{"compound": "trigonal NaBaLaH₆", "space_group": "P3", "method": "r2SCAN+rVV10", "total magnetic moment per atom [μB/atom]": 0.00}
{"compound": "rutile stannic oxide", "method": "DFT-HSE06", "theoretical direct gap Eg^dir [eV]": 2.84, "lab value": "band gap 3.6 eV (300 K, optical)"}
{"compound": "half-Heusler MgPtSb", "method": "r2SCAN, for the best-conducting or the mean polarisation", "energy of the lowest-lying plasmon mode for the most conducting or the mean polarization [eV]": 2.15}
{"compound": "orthorhombic Pt₃SeSBr₂", "space_group": "Imm2", "method": "DFT-r2SCAN", "D_calc [g/cm^3]": 8.68, "decomposition energy ΔEd (compound minus competing phases) [meV per atom]": 10}
{"compound": "TlSbO3", "space_group": "P-31c", "method": "optB86b-vdW", "D_calc [g/cm^3]": 6.96, "decomposition energy ΔEd (compound minus competing phases) [meV per atom]": -83}
{"compound": "ScOCl", "space_group": "Pmmn", "method": "G0W0@r2SCAN", "theoretical difference between the direct and fundamental G0W0 band gaps without excitonic effects [eV]": 0.00}
{"compound": "orthorhombic hydrogen sulphide", "space_group": "Fmm2", "method": "DFT (LDA)", "R(58.4 nm) from TDDFT [%]": 2.9, "R(30.4 nm) from TDDFT [%]": 0.07, "inverse absorption coefficient α⁻¹ at 58.4 nm from time-dependent density functional theory [nm]": 23.1, "inverse absorption coefficient α⁻¹ at 30.4 nm from time-dependent density functional theory [nm]": 454.6, "ratio of the absorption depth at 30.4 nm to that at 58.4 nm": 19.7}
{"compound": "monoclinic PbCr₂Se₄", "space_group": "P2/m", "method": "DFT-r2SCAN", "average volume per atom [A^3/atom]": 24.2}
{"compound": "triclinic LiMoO₃", "space_group": "P1̄", "method": "DFT-r2SCAN", "E_form [eV per atom]": -2.20}
{"compound": "Ge3Se2Br2", "space_group": "C2/c", "method": "r2SCAN+rVV10", "average volume per atom [A^3/atom]": 25.9}
{"compound": "triclinic GaAsP₂O₈", "space_group": "P1", "method": "G0W0@r2SCAN (with r2SCAN's spin-orbit coupling added)", "theoretical lowest direct energy gap at the G0W0 level including spin–orbit interaction [eV]": 7.39, "theoretical ΔEg (direct minus fundamental, SOC-corrected G0W0) [eV]": 0.03}
{"compound": "rhombohedral Ni₃CdZn₂", "space_group": "R3m", "method": "DFT-r2SCAN", "D_calc [g/cm^3]": 8.83, "decomposition energy ΔEd (compound minus competing phases) [meV per atom]": 146, "cohesive energy [eV per atom]": 3.03, "DOS at the Fermi level [per eV per atom]": 0.69}
{"compound": "tetragonal LaNiAsN", "space_group": "P4/nmm", "method": "a learned potential, Reuss's bound at 300 K, on a structure that the potential relaxed and DFT didn't", "bulk modulus in the Reuss approximation at 300 K computed with a machine-learned force field [GPa]": 136.8}
{"compound": "Cs2Ge2Se5", "space_group": "C2/c", "system": "temperature: 300", "method": "Boltzmann equation in PET-MAD, on a structure that the potential relaxed and DFT didn't", "κC/(κP + κC) at 300 K (phonon BTE, ML potential) [%]": 55, "4ph share of the total scattering rate of heat-carrying phonons at 300 K (phonon BTE with an ML potential) [%]": 16, "MLIP-BTE mean free path Λ50 at 50% thermal conductivity accumulation at 300 K [nm]": 7.4}
{"compound": "monoclinic Cs₃RhClF₅", "space_group": "Cm", "system": "temperature: 300", "method": "PET-MAD, anharmonic (SCPH), static frequency at 300 K, on a structure that the potential relaxed and DFT didn't", "static SCPH frequency of the lowest zone-center optical mode at 300 K using an MLIP [cm⁻¹]": 48}
{"compound": "cubic ZrTc₂", "space_group": "Fd3̄m", "method": "isotropic Eliashberg theory in PBEsol", "superconducting critical temperature Tc from the isotropic Eliashberg equations [K]": 19.1, "lab value": "ZrTc2 (C14, P63/mmc): superconducting temperature 7.6 K"}
{"compound": "monoclinic KNO", "space_group": "P2₁/c", "method": "DFT-r2SCAN", "total magnetic moment per atom [μB/atom]": 0.00}
{"compound": "hexagonal ThPtP", "space_group": "P6̄m2", "method": "DFT-r2SCAN", "E_form [eV per atom]": -1.49}
{"compound": "PtTl", "space_group": "P6/mmm", "method": "DFT-PBEsol", "resistivity of a square wire of width 8 nm at 300 K [μΩ-cm]": 10.4}
{"compound": "rhombohedral Mg₂NiPdSb₂", "space_group": "R3m", "method": "DFT-r2SCAN", "phonon-limited resistivity at 300 K along the most conductive direction (r2SCAN) [μΩ-cm]": 10.64, "resistivity anisotropy ρ_max/ρ_min (r2SCAN)": 1.21, "electrical resistivity due to phonon scattering at 77 K, calculated with Ziman's formula and the r2SCAN functional [μΩ-cm]": 1.84, "r2SCAN relative temperature coefficient of the electron-phonon resistivity, d(ln ρ)/dT, at 300 K [% per K]": 0.36, "Drude relaxation time at 300 K (r2SCAN) [fs]": 13.6, "r2SCAN plasma frequency [eV]": 5.63}
{"compound": "2H-LiTaS₂", "method": "DFT-r2SCAN", "largest principal effective mass of holes [m0]": 0.58, "separation ΔE between the top valence band and the next lower band at the hole band edge [eV]": 1.05, "minimum energy separation to the next conduction band for states near the CBM [eV]": 0.55, "minimum VB1–VB2 splitting over states near the VBM [eV]": 0.72, "absolute CBM offset between spin channels [eV]": 0.00, "absolute VBM offset between spin channels [eV]": 0.00}
{"compound": "rock-salt BaS", "space_group": "Fm-3m", "method": "DFT-HSE06", "theoretical direct gap Eg^dir [eV]": 3.25, "lab value": "smallest direct gap 3.94 eV (NaCl type, single crystal, 2 K, direct gap at X point)"}
{"compound": "tetragonal CaRh₂P₂", "space_group": "I4/mmm", "method": "DFT-r2SCAN", "r2SCAN resistivity of a square wire of width 8 nm at 300 K [μΩ-cm]": 54.0}
{"compound": "trigonal TlTe₂", "space_group": "P3̄m1", "method": "DFT-PBEsol", "E_form [eV per atom]": 0.01}